DFT results

TiLaO$_2$S (P4/mmm, tetragonal) by MACE-MPA-0 (machine-learned potential) => volume 15 Å³/atom
TiMnPSb (P3m1, trigonal), at 2 GPa by MACE-MPA-0 (machine-learned potential) => volume 17 Å³/atom
Ge9Si (R3m) by r2SCAN meta-GGA => volume 23 Å³/atom
3R-MoSSe by PBE+D3(BJ) => volume 18 Å³/atom
AlIn$_2$AsSb$_2$ (Imm2, orthorhombic), +1.2% biaxial strain in the (100) plane by r2SCAN meta-GGA => volume 31 Å³/atom
AuRuMoTi (F$\bar{4}$3m, cubic), at 2 GPa by DFT (PBE) => volume 16 Å³/atom
WN (P63mc), +3% biaxial strain in the (0001) plane by DFT (PBEsol) => volume 12 Å³/atom; vs experimental value: unstrained WN (P-6m2): volume 10.23 Å³/atom (diffraction)
ordered Sn$_{0.75}$Ge$_{0.25}$O$_2$ (Pmmm, orthorhombic) by PET-OMat-S (machine-learned potential) => volume 12 Å³/atom